DFT results

YGaN2 [P-4m2], at 2.5 GPa by PBEsol => softest optical mode frequency at q = 0 (negative if unstable) 161.6 cm-1
hexagonal YGa<sub>2</sub> [No. 191] by PET-OMAD-S (machine-learned potential) => bulk modulus 73 GPa
NaCl-type SrO, +1.5% biaxial strain in the (001) plane by LDA => volume per atom 17 Å3/atom; vs experimental value: unstrained SrO (Fm-3m): volume = 17.01 Å³/atom (diffraction)
tetragonal LaAu<sub>2</sub>B<sub>2</sub> [No. 139] by PET-OMat-S (machine-learned potential) => volume per atom 16 Å3/atom
wurtzite GaN, -1% uniaxial strain along [0001] by LDA => strain energy per atom 1.260 meV/atom, σ (uniaxial, tension positive) -3.599 GPa
fcc K by AM05 => density of electronic states g(E) within roughly 0.2 eV on either side of the Fermi level 0.771 states/eV per atom, mean Fermi speed 8.051 10⁵ m/s, modulus of rigidity (Hill average) 1.24 GPa, Hill-averaged Young's modulus 3.32 GPa, stiffness matrix element C11 3.92 GPa, stiffness matrix element C12 3.22 GPa; vs experimental value: K (Im-3m): Young's modulus = 3.5 GPa; K (phase not stated): shear modulus = 1.3 GPa (90 K, low reliability)
gamma-TiAl [No. 123], at 4 GPa by r2SCAN => room-temperature resistivity 16 μΩ·cm; vs experimental value: TiAl (phase not stated) at ambient pressure: resistivity = 48.5 μΩ cm (fused sample)
antiperovskite Ca<sub>3</sub>NSb, on the lattice of Ca3NBi by HSE06@PBE => theoretical bandgap 1.4 eV
cubic TaWMoAl [No. 216] by PBEsol => softest optical mode frequency at q = 0 (negative if unstable) 104.9 cm-1
3C-SiC [No. 216], -2.4% biaxial strain in the (001) plane by revTPSS (remark: doubtful) => hole effective mass (harmonic mean over directions) 0.497 m_0; vs experimental value: unstrained SiC (3C, F-43m): hole mass = 0.45 m_e
rutile OsO<sub>2</sub> by PBEsol => cell parameter a 4.454 Å, lattice parameter c 3.181 Å, ρ<sub>calc</sub> 11.69 g cm⁻³, average distance from each atom to its closest neighbor 1.945 Å, shortest Os–neighbor distance in the first coordination shell 1.945 Å, largest Os–ligand distance in the first coordination shell 1.995 Å; vs experimental value: a = 4.51, c = 3.19 Å (tetragonal), density = 11.4 g/cm³ (rutile)
diamond (C), -0.8% uniaxial strain along [001] by PBEsol => strain energy per atom 1.576 meV/atom, σ (uniaxial, tension positive) -8.375 GPa
antifluorite Li2S [Fm-3m], +1.5% biaxial strain in the (110) plane by GW (G₀W₀@PBE) => theoretical lowest direct bandgap 5.899 eV
α-Ti [P63/mmc], +1.6% biaxial strain in the (0001) plane, other dimensions held by PBEsol => average distance from each atom to its closest neighbor 2.856 Å, shortest Ti–neighbor distance in the first coordination shell 2.856 Å, largest Ti–ligand distance in the first coordination shell 2.949 Å
hexagonal CsO [No. 194] by MACE-MPA-0 (machine-learned potential) => volume per atom 28 Å3/atom; vs experimental value: CsO (Immm): volume = 26.11 Å³/atom (diffraction)
hexagonal ReB<sub>2</sub> [No. 194], at 4 GPa by PBEsol => cell parameter a 2.880 Å, lattice parameter c 7.429 Å, ρ<sub>calc</sub> 12.94 g cm⁻³, average distance from each atom to its closest neighbor 1.945 Å, shortest Re–neighbor distance in the first coordination shell 2.216 Å, largest Re–ligand distance in the first coordination shell 2.239 Å; vs experimental value: ReB2 (P63/mmc) at ambient pressure: a = 2.899, c = 7.475 Å (powder, 300 K, X-ray diffraction), density = 12.7 g/cm³
tetragonal ordered Sn<sub>0.5</sub>Si<sub>0.5</sub>O<sub>2</sub> [No. 82] by HSE06@PBE => theoretical lowest direct bandgap 5.401 eV
Na3As-type Na<sub>3</sub>P, +2% biaxial strain in the (0001) plane by PET-MAD-S 1.6 (machine-learned potential) => volume per atom 24 Å3/atom; vs experimental value: unstrained Na3P (P63/mmc): volume = 23.32 Å³/atom (165 K, diffraction)
CsCl-type MgLa by r2SCAN => room-temperature resistivity 60 μΩ·cm
cubic RbKMg<sub>2</sub>F<sub>6</sub> [No. 225] by PBEsol => low-frequency dielectric constant 7
cubic ZrPtGe [No. 216], -1% biaxial strain in the (111) plane by PBE => volume per atom 20 Å3/atom; vs experimental value: unstrained ZrPtGe (Pnma): volume = 16.91 Å³/atom (295 K, diffraction)
WMoB [P3m1], on the lattice of WMoC by PW91 => density of electronic states g(E) within roughly 0.2 eV on either side of the Fermi level 0.386 states/eV per atom, mean Fermi speed 5.919 10⁵ m/s
half-Heusler ScNiSb by PBEsol => softest optical mode frequency at q = 0 (negative if unstable) 206.2 cm-1, lattice thermal conductivity (κ<sub>xx</sub> + κ<sub>yy</sub> + κ<sub>zz</sub>)/3 at 300 K 15.29 W/(m K), direction-averaged lattice contribution to the thermal conductivity at 300 K with every element isotopically pure 15.78 W/(m K); vs experimental value: thermal conductivity = 8.1 W/(m K) (295 K, measured total)
NaCl-type LaSe by PBE (remark: without LO-TO splitting) => highest-frequency Γ mode without LO–TO splitting 175 cm-1